Q: What does HISS give for Ta3Tl (P4/mmm)?
A: The volume is 18.7 Å³/atom.

Q: What does PET-OMAD-S (machine-learned potential) give for CdZn7S7Se (P3m1)?
A: The volume is 20.2 Å³/atom.

Task: estimate the HSE result for MoAl5 (Amm2).
Answer: volume 15.5 Å³/atom
Measurements on MoAl5 (R-3c) find a volume of 15.47 Å³/atom (diffraction).

Task: estimate the DFT-LDA result for CsKMg2Sb2 (P4mm).
Answer: volume 32.1 Å³/atom

Q: What does SevenNet-0+D3(BJ) (machine-learned potential) give for Ga3AlSb4 (P-43m)?
A: The volume is 28.9 Å³/atom.

Task: estimate the GGA-PBEsol result for wurtzite AlN (P63mc) (-0.8% biaxial strain in the (11-20) plane).
Answer: volume 10.4 Å³/atom
Experiment gives unstrained AlN (P63mc) a volume of 10.43 Å³/atom (diffraction).

Task: estimate the WC result for B3 BeTe (-1.2% biaxial strain in the (110) plane).
Answer: volume 21.7 Å³/atom

Task: estimate the SevenNet-0+D3(BJ) (machine-learned potential) result for ordered Sr0.5Ca0.5I2 (P2/m).
Answer: volume 41.6 Å³/atom

Task: estimate the r2SCAN+D3(BJ) result for α-HgS (+1.5% uniaxial strain along [0001]).
Answer: volume 24.3 Å³/atom
When unstrained HgS (P3221) is measured, the volume is 23.55 Å³/atom (diffraction).

Task: estimate the MEAM (force field) result for V5Ni (Cmmm) (at 4.5 GPa).
Answer: volume 12.9 Å³/atom

Task: estimate the PET-MAD-S 1.6 (machine-learned potential) result for La3RhAl3Ge2 (P-62m).
Answer: volume 22.4 Å³/atom

Task: estimate the PBEsol+D3(BJ) result for ZnPSe2S (P-1).
Answer: volume 20.4 Å³/atom